First-principles data

Tl4TiS4 (P2_1/m, No. 11) by HSE06 => computed band gap 2.12 eV
CuTaF6 (R-3, No. 148) by HSE06 => computed band gap 2.79 eV
GaAlSb2 (I-42d, No. 122) by a fit to the RPA's screening (on r2SCAN's bands) => inverse range of the screening 1.13 Å⁻¹
AgCd3InTeSe4 (Cm, No. 8) by r2SCAN+rVV10 => shear modulus 13 GPa, Young's modulus 36 GPa
Cs5La12Ga18Ge10 (Pmm2) by r2SCAN+rVV10 (remark: the magnetic order is undecided) => largest atomic moment 0.06 μB, magnetisation 0.01 T, size of the spin polarisation at Fermi level 8 %
In(IO3)3 (R-3, No. 148) by HSE06 => computed least direct gap 4.59 eV, computed band gap with spin-orbit coupling 4.50 eV
Ag15CuCd8Ge8Se32 (P1, No. 1) by HSEsol => formation energy -0.37 eV/atom
WMoSe3S (P-6m2, No. 187) by the study of doping limits (r2SCAN+rVV10, against HSE06's band edges) => p-type doping limit above the valence-band top -2.18 eV, n-type doping limit below the conduction-band bottom -2.22 eV
BaSr5V2O8(AsO4)2(0 1 0) slab (P-1, No. 2) by HSE06, as a correction to r2SCAN (remark: about 2.4 eV more on a face of like energy) => electron affinity by HSE06 0.19 eV, ionisation energy by HSE06 5.70 eV
Cu2ZnAlSi3AsP8 (P-4, No. 81) by r2SCAN => formation energy -0.29 eV/atom
Sn3WO6 (R-3m, No. 166) by r2SCAN => bulk modulus 17 GPa
BaWS4 (I4_1/acd, No. 142) by HSE06 => computed least direct gap 2.78 eV, computed band gap with spin-orbit coupling 2.78 eV
Ba3SrHf4O12 (Im-3m, No. 229), non-spin-polarized by r2SCAN => density 8.10 g/cm³, cohesive energy 7.03 eV/atom
HgCdSeS (R3m, No. 160) by the study of doping limits (r2SCAN+rVV10, against HSE06's band edges) => n-type doping limit below the conduction-band bottom -0.60 eV, p-type doping limit above the valence-band top -0.29 eV
3C-SiC by r2SCAN => volume 10.3 Å³/atom; vs measured: volume 10.35 Å³/atom (diffraction)
Zn2Sn3Sb2O13(1 1 1) slab (P-1, No. 2) by r2SCAN (remark: may be polar) => surface energy 1.38 J/m2
NaTa3N4 (P-3m1), (01-11) surface by r2SCAN => work function 3.16 eV
Sc35Al12N25 (C2/m, No. 12) by r2SCAN => density 3.74 g/cm³, energy above competing phases 46 meV/atom, cohesive energy 5.85 eV/atom, states at Fermi level 0.26 per eV per atom
Ba3PbO5 (P4/ncc), neutral O vacancy, O-rich by r2SCAN+rVV10 => formation energy 1.50 eV
HT-clinoenstatite MgSiO3(1 1 0) slab by r2SCAN => ionization energy 7.28 eV
Pt2Nb7N6 (R3m) by r2SCAN => density 10.42 g/cm³, energy above competing phases 84 meV/atom, cohesive energy 6.80 eV/atom, states at Fermi level 0.21 per eV per atom
Nb2O5 (Pmmn, No. 59) by HSE06 => computed band gap 3.62 eV; vs measured: Nb2O5 (U3O8 type): band gap 3.3 eV
La4Si2TeS (R-3m, No. 166) by r2SCAN+rVV10 => formation energy -1.47 eV/atom
Sc3Ru2ZnN (Fd-3m) by r2SCAN => shear modulus 73 GPa, Young's modulus 189 GPa
CsIr4Al3Ge (P4/nmm) by r2SCAN+rVV10 => density 10.94 g/cm³, energy above competing phases 11 meV/atom, cohesive energy 5.93 eV/atom, states at Fermi level 0.21 per eV per atom
Mo4Cr4Tc4Si23 (P1, No. 1) by r2SCAN => density 6.05 g/cm³, energy above competing phases 45 meV/atom, cohesive energy 5.21 eV/atom
WMo2Ni3Pd3 (Pbcm, No. 57) by r2SCAN => bulk modulus 251 GPa
Ca3Pt2(2 1 1) slab (P4/mbm, No. 127) by r2SCAN => work function 3.00 eV
Cs4Ca3I10(0 0 1) slab (I4/mmm, No. 139) by r2SCAN+rVV10 => ionization energy 5.86 eV
CdZrO3 (R-3, No. 148) by HSE06 => volume 13.3 Å³/atom
ZrAl4C4 (P-3m1) by the study of doping limits (r2SCAN, against HSE06's band edges) => p-type doping limit above the valence-band top 0.18 eV, n-type doping limit below the conduction-band bottom -1.51 eV
MgTa2C3 (C2/m, No. 12) by r2SCAN => formation energy -0.35 eV/atom